First-principles data

TaNbCN (P21/m, #11) by RPA@r2SCAN → total energy with respect to the C2/m-ordered phase -4.638 meV per atom
BaAu2O2 (I41/amd) by MACE-MPA-0 (machine-learned potential) → E_f -1.2 eV per atom
CoPt5Zn4 (P4/mmm) by DFT (PBEsol) → E_f -0.4 eV per atom
Bi4Te2S (R-3m, #166) by PET-OMat-S+D3(BJ) (machine-learned potential) → K0 51 GPa
Pd6HfGe4 (P-6m2, #187) by r2SCAN meta-GGA → electronic density of states near the Fermi level (within about 0.4 eV) 0.333 states/eV per atom
BaC2 (C2/c) by PET-OMat-S (machine-learned potential) → mean atomic volume 24 Å³ per atom
MoO2 (Pa-3, #205) by r2SCAN meta-GGA → K0 279 GPa
CrN (I4/mmm) by PET-OMat-S (machine-learned potential) → mean atomic volume 9 Å³ per atom [expt.: CrN (Fm-3m): volume 8.92 Å³/atom (diffraction)]
CaAl2S4 (I4/m) by mBEEF → electron effective mass m* 0.48 m0
Cs2InF5 (P4/mmm, #123) by PBEsol+SOC → computed minimum direct band gap 5.054 eV
CSe2 (Pbcn) by DD-r2SCANH+SOC → computed electronic band gap 4.2 eV
Ta2WFe (P4/mmm, #123), AFM, alternating (001) planes by r2SCAN-L → computed electronic band gap 0.0 eV
CrMn2AuN (P4/mmm, #123) by DFT (PBEsol) → computed electronic band gap 0.0 eV
LiSbF6 (Fm-3m, #225) by SCAN (remark: doubtful: it includes the strain energy of another functional's geometry) → E_f -2.7 eV per atom
CdHfF6 (P4/mmm, #123), (001) biaxial strain, ε = -1.5% by r2SCAN meta-GGA → mean atomic volume 19 Å³ per atom
Pb2MnWO6 (C2/m, #12), collinear up-up-down state by DFT (PBEsol) → mean nearest-neighbour (NN) spacing 2.078 Å
ZnLa2MnO6 (R-3, #148) by r2SCAN meta-GGA → Hill-averaged shear modulus GH 66.40 GPa, Hill-averaged Young's modulus 176.9 GPa, elastic stiffness c11 270.6 GPa, elastic stiffness c12 145.4 GPa, elastic stiffness c13 113.6 GPa, elastic stiffness c33 294.4 GPa
Hg2Cd3Se4Te (Imm2, #44), (100) biaxial strain, ε = -2% by Stillinger-Weber (force field) → mean atomic volume 28 Å³ per atom
Li3NbS2Se2 (Cc, #9), Cc-type order, 67% pairs of dissimilar atoms by MACE-MPA-0+D3(BJ) (machine-learned potential) → mean atomic volume 27 Å³ per atom
FrCsPtH2 (P4/nmm, #129) by DFT (PBEsol) → mean atomic volume 25 Å³ per atom
AgCo4Ni3 (P3m1, #156), (0001) biaxial strain, ε = -0.75% by HSE06 hybrid DFT → computed electronic band gap 0.0 eV
black orthorhombic CsPbI3, (001) biaxial strain, ε = -0.75% by HSE06 hybrid DFT → mean atomic volume 47 Å³ per atom [expt.: unstrained CsPbI3 (Pnma): volume 44.39 Å³/atom (293 K, diffraction)]
CBr3F (Pnma, #62), 4.5 GPa by HSE06+D3(BJ) → mean atomic volume 21 Å³ per atom
Sr6TeS4Se (C2/m, #12), 2 GPa by r2SCAN meta-GGA → reciprocal of the direction-averaged inverse hole effective mass 0.523 m0
Xe (Fm-3m) by LDA+SOC (remark: doubtful: the result may owe much to the strain of another method's geometry) → electron effective mass m* 0.44 m0
Mg2Pd6B (Fm-3m) by DFT (PBEsol) → unit cell dimension a 8.009 Å, calculated density 9.023 g/cm^3, mean nearest-neighbour (NN) spacing 2.229 Å
VW3Se7Te (P3m1, #156) by PBEsol+SOC → net magnetization 0.1 μ_B/atom
NbMo6 (R-3m) by DFT-LDA → electronic density of states near the Fermi level (within about 0.2 eV) 0.532 states/eV per atom
HfV3Al2C2 (P3m1, #156) by PET-OMAD-S (machine-learned potential) → mean atomic volume 13 Å³ per atom
BaIrO2 (Cmcm) by r2SCAN+SOC → mean atomic volume 17 Å³ per atom
Zr3AlN (Cmcm, #63), (010) biaxial strain, ε = -0.8% by DFT (PBEsol) → mean atomic volume 17 Å³ per atom
MgCu2ZnO4 (Pmm2), on the lattice of MgSn2ZnO4 by rev-vdW-DF2 → electronic density of states near the Fermi level (within about 0.2 eV) 0.268 states/eV per atom, spin polarization ratio near the Fermi energy -17.28 %, maximum spin magnetic moment on a single atom 0.567 Bohr magnetons